Within PBE, ordered Sn0.125Si0.875C (space group Pm, monoclinic) (+4.5% shear strain between [010] and [001]) is found to have a static dielectric constant κ of 11.1.
Within r2SCAN, Au1 I1 Te2 (space group Pmma, orthorhombic) is found to have a d_max from Au to its first coordination shell of 2.713 Å.
Mg1 P4 Rh6 (space group P-6m2, hexagonal) (-1% biaxial strain in the (0001) plane) was studied in PBEsol, where its V/N equals 13.4 Å3/atom. In experiments on unstrained Mg1 P4 Rh6 (P-6m2), the volume is 13.69 Å³/atom (diffraction).
Cl2 Mo1 Sb2 Ta1 (space group P-6m2, hexagonal) was studied in PET-OMAD-S (machine-learned potential) (remark: doubtful: it includes the strain energy of another functional's geometry), where its E_f equals -0.38 eV per atom.
Within PBEsol, Ge1 O12 Si4 Sn1 (space group C2, monoclinic) is found to have a computed smallest valence-to-conduction band gap at the same k-point of 3.833 eV.
InAlO3 (space group R32) was studied in PBE+D4, where its computed band gap equals 2.53 eV.
Within r2SCAN, AgSn2 (space group Fm-3m) (remark: doubtful) is found to have a density of states within about 0.2 eV of the Fermi energy of 0.499 states/eV per atom and a mean carrier speed at the Fermi energy of 10.78 10⁵ m/s.
Within PBEsol, a sheet of SrPbPI is found to have a lattice parameter along the a axis of 4.239 Å, a nearest-neighbor distance averaged over all atoms of 2.967 Å and a thickness d from the bottommost to the topmost atom of 5.263 Å.